{"formula": "ordered HgS0.5Se0.5", "sg": "I-42d, tetragonal", "xc": "GGA-PBEsol", "volume [Å³/atom]": 27}
{"formula": "delafossite copper indium oxide", "sg": "R-3m, rhombohedral", "xc": "SevenNet-0 (machine-learned potential)", "volume [Å³/atom]": 14, "experiment": "volume = 13.60 Å³/atom (diffraction)"}
{"formula": "TaWSiC3", "sg": "P3m1, trigonal", "xc": "TM", "volume [Å³/atom]": 12}
{"formula": "ordered Mg0.2Cd0.4Zn0.4O", "sg": "R3m, rhombohedral", "case": "biaxial ε_∥ = -2%, (10-10) plane", "xc": "r2SCAN+rVV10", "volume [Å³/atom]": 13}
{"formula": "ordered CsSnBr2.5I0.5", "sg": "Amm2, orthorhombic", "xc": "SevenNet-l3i5 (machine-learned potential)", "volume [Å³/atom]": 42}
{"formula": "K2CaCdBiSb", "sg": "I212121", "xc": "r²SCAN", "volume [Å³/atom]": 36}
{"formula": "ordered Ba0.5Sr0.5SO3", "sg": "R-3, rhombohedral", "xc": "rMS-RPBEl", "volume [Å³/atom]": 18}
{"formula": "molybdenum chloride (MoCl6)", "sg": "P-31m, trigonal", "case": "under an applied pressure of 1.5 GPa", "xc": "r2SCAN+D3(BJ)", "volume [Å³/atom]": 23}
{"formula": "Si7C", "sg": "Cm, monoclinic", "xc": "GGA-PBEsol", "volume [Å³/atom]": 17}
{"formula": "indium sulfide (In3S2)", "sg": "R-3m, rhombohedral", "xc": "r²SCAN", "volume [Å³/atom]": 25}
{"formula": "ordered Sc0.5Al0.5N", "sg": "P3m1, trigonal", "case": "under uniaxial strain of -0.75% in the [11-20] direction", "xc": "GGA-PBEsol", "volume [Å³/atom]": 12}
{"formula": "tungsten ruthenium silicide (WRu3Si4)", "sg": "R3, rhombohedral", "xc": "DFT-LDA", "volume [Å³/atom]": 13}
{"formula": "Ga6AlAsSb6", "sg": "Imm2, orthorhombic", "xc": "HISS", "volume [Å³/atom]": 27}
{"formula": "wolframite-type scandium orthotantalate", "case": "under uniaxial strain of +1% in the [100] direction", "xc": "PET-OMat-S+D3(BJ) (machine-learned potential)", "volume [Å³/atom]": 12}
{"formula": "NbAs", "sg": "I41md", "xc": "CHGNet 0.3.0 (machine-learned potential)", "volume [Å³/atom]": 18, "experiment": "volume = 17.39 Å³/atom (diffraction)"}
{"formula": "ZnSnPAs", "sg": "R3m, rhombohedral", "xc": "rSCAN", "volume [Å³/atom]": 24}
{"formula": "HfSi3C4", "sg": "P-4m2", "xc": "PET-MAD-S 1.6 (machine-learned potential)", "volume [Å³/atom]": 12}
{"formula": "Heusler TiRu2Al", "sg": "Fm-3m", "xc": "mBEEF", "volume [Å³/atom]": 14}
{"formula": "vanadium cobalt germanide (VCoGe)", "sg": "F-43m, cubic", "xc": "GGA-PBEsol", "volume [Å³/atom]": 13}
{"formula": "K4InI3Br2", "sg": "C2/m, monoclinic", "xc": "r2SCAN+D4", "volume [Å³/atom]": 41}
{"formula": "CdSnPAs", "sg": "I2_12_12_1, orthorhombic", "case": "biaxial ε_∥ = +1%, (100) plane", "xc": "N12", "volume [Å³/atom]": 27}
{"formula": "Ga2BP3", "sg": "P3m1, trigonal", "case": "biaxial ε_∥ = -2.25%, (0001) plane", "xc": "r²SCAN", "volume [Å³/atom]": 17}
{"formula": "CaCdGe", "sg": "P4/nmm", "xc": "HSEsol", "volume [Å³/atom]": 23}
{"formula": "zirconium silicide (Zr5Si)", "sg": "R32, rhombohedral", "xc": "MACE-MPA-0 (machine-learned potential)", "volume [Å³/atom]": 21}
{"formula": "NaLiS", "sg": "F-43m", "xc": "PET-OMAD-S (machine-learned potential)", "volume [Å³/atom]": 19}
{"formula": "PdCu", "sg": "R-3m", "xc": "r²SCAN", "volume [Å³/atom]": 13, "experiment": "PdCu (Pm-3m): volume = 13.34 Å³/atom (diffraction)"}
{"formula": "Sn2GeC5", "sg": "P3m1", "xc": "r²SCAN", "volume [Å³/atom]": 13}
{"formula": "MgCdHg4Te6", "sg": "P3m1", "case": "+1% biaxial strain in the (0001) plane", "xc": "r²SCAN", "volume [Å³/atom]": 36}
{"formula": "gallium aluminum nitride (GaAl2N3)", "sg": "P3m1, trigonal", "case": "under uniaxial strain of -3% in the [0001] direction", "xc": "GGA-PBEsol", "volume [Å³/atom]": 11}
{"formula": "barium zinc oxide", "sg": "R-3m, rhombohedral", "case": "under an applied pressure of 3 GPa", "xc": "GGA-PBEsol", "volume [Å³/atom]": 21, "experiment": "BaZnO2 (P3121) at ambient pressure: volume = 16.84 Å³/atom (diffraction)"}
{"formula": "Ga4AlAs3N2", "sg": "C2, monoclinic", "case": "under an applied pressure of 16 GPa", "xc": "PBEsol+D3(BJ)", "volume [Å³/atom]": 15}
{"formula": "ZrTa3C4", "sg": "I4/mmm", "xc": "HSE", "volume [Å³/atom]": 11}